DFT results

When Al₄GeHfO₁₀ (Amm2, orthorhombic) (under 2.5 GPa) is calculated with PET-MAD-S 1.6 (machine-learned potential) (remark: without LO-TO splitting), the highest optical phonon frequency at Γ is 901 cm^-1.
When CV2 (P-3m1) (+2.4% uniaxial strain along [11-20]) is calculated with HSE, the atomic volume is 10.5 A^3/atom. Experimentally, unstrained CV2 (Pbcn) has a volume of 10.99 Å³/atom (diffraction).
We ran PET-OMat-S (machine-learned potential) on PtPdNi4 (F-43m) and found that its atomic volume is 12.4 A^3/atom.
We ran HSE on TiMoGe₂Si₂ (Amm2, orthorhombic) (-2% uniaxial strain parallel to [001]) and found that its density of states within about 0.2 eV of the Fermi energy is 0.326 states/eV per atom, its strain energy Es is 6.516 meV atom⁻¹ and its tension-positive uniaxial stress is -7.325 GPa.